Computed values

Within DFT (PBEsol), BaCd4La (F-43m) (+0.75% uniaxial strain along [001]) is found to have an average volume per atom of 26.8 Å³ per atom. Within DFT (PBEsol), CuPt-ordered In0.5Ga0.5Sb (under biaxial strain of -2.4% in the (0001) plane) is found to have an average volume per atom of 30.5 Å³ per atom. Na3YCl6 (Fm-3m) was studied in DFT (PBE), where its average volume per atom equals 29.7 Å³ per atom. In the lab, Na3YCl6 (P21/c) shows a volume of 25.23 Å³/atom (293 K, diffraction). Within revPBE+D3(BJ), stannite-type CZTS (+0.8% strain applied along the [001] axis) is found to have an average volume per atom of 19.4 Å³ per atom. Experiment gives unstrained Cu2ZnSnS4 (I-4) a volume of 20.02 Å³/atom (293 K, diffraction). KCdSb (P4/nmm) (under biaxial strain of +3% in the (001) plane) was studied in PET-OMat-S (machine-learned potential), where its average volume per atom equals 34.5 Å³ per atom. Within DFT (LDA), zinc germanium nitride (ZnGeN2) (P2_1/c) (+1% strain applied along the [100] axis) is found to have an average volume per atom of 11.6 Å³ per atom. Measurements on unstrained ZnGeN2 (Pna21) find a volume of 11.40 Å³/atom (diffraction). Within MACE-MPA-0 (machine-learned potential), Y2GeSiO7 (Cm) is found to have an average volume per atom of 14.0 Å³ per atom. Within vdW-DF-cx, MgPbO2 (P4mm) (remark: doubtful: it relaxed to a cell whose proportions differ from the given one's by over 8%) is found to have an average volume per atom of 16.4 Å³ per atom. MnCoNi2 (Pmmm) (-1% strain applied along the [100] axis) was studied in MEAM (force field), where its average volume per atom equals 11.3 Å³ per atom. Within DFT (PBE), B2 CuZn is found to have an average volume per atom of 13.0 Å³ per atom. Experimentally, it has a volume of 12.77 Å³/atom (diffraction). Co3Al5 (Pm) (under biaxial strain of +1% in the (001) plane) was studied in PET-OMat-S (machine-learned potential), where its average volume per atom equals 13.1 Å³ per atom. Within r2SCAN+D3(BJ), PNbS4 (Cm) is found to have an average volume per atom of 18.5 Å³ per atom. Within DFT (LDA), PbHfCl6 (Pmma) is found to have an average volume per atom of 24.8 Å³ per atom. ordered CoGa0.5Al0.5 (P4/mmm) was studied in optB88-vdW, where its average volume per atom equals 11.8 Å³ per atom. Within DFT (PBE), BaNCOCl (P2_1/m) is found to have an average volume per atom of 20.0 Å³ per atom. ilmenite-type zinc metasilicate (4.5 GPa) was studied in MACE-MPA-0 (machine-learned potential), where its average volume per atom equals 9.1 Å³ per atom. Experimentally, ZnSiO3 (C2/c) at ambient pressure has a volume of 11.05 Å³/atom (diffraction). Ca3WO6 (R-3) (+1% biaxial strain in the (0001) plane) was studied in DFT (PBEsol), where its average volume per atom equals 13.8 Å³ per atom. Measurements on unstrained Ca3WO6 (P21/c) find a volume of 12.91 Å³/atom (diffraction). iron (Fe) (Fm-3m) was studied in PET-OMat-S (machine-learned potential), where its average volume per atom equals 10.3 Å³ per atom. Experimentally, it has a volume of 11.58 Å³/atom (diffraction). Within PET-OMAD-S (machine-learned potential), In3B4As3Sb4 (R3m) is found to have an average volume per atom of 21.8 Å³ per atom. Within PET-MAD-S 1.6 (machine-learned potential), ordered Ge2.5Si0.5C (R3m) (under biaxial strain of +2% in the (0001) plane) is found to have an average volume per atom of 17.2 Å³ per atom. Within SevenNet-l3i5 (machine-learned potential), RuTaCN (P6_3mc) is found to have an average volume per atom of 12.0 Å³ per atom. Within rigid-ion Morse (force field), 2H-CuScO2 (P63/mmc) (-2% biaxial strain in the (0001) plane) is found to have an average volume per atom of 12.3 Å³ per atom. In experiments on unstrained CuScO2 (P63/mmc), the volume is 12.77 Å³/atom (50 K, diffraction). Os (P63/mmc) (-2% uniaxial strain along [11-20]) was studied in DFT (PBEsol), where its average volume per atom equals 13.8 Å³ per atom. In experiments on unstrained Os (P63/mmc), the volume is 13.98 Å³/atom (diffraction). ZrSSe (P-6m2) was studied in PBE+D3(BJ), where its average volume per atom equals 22.9 Å³ per atom.